## CuS (P6₃mc), (0001)-plane biaxial strain: -1.2%
r²SCAN results
remark: without LO-TO splitting
highest optical phonon frequency at Γ: 331 cm⁻¹
experiment: CuS (P63/mmc): highest zone-centre phonon = 475 cm⁻¹ (film, Raman spectroscopy)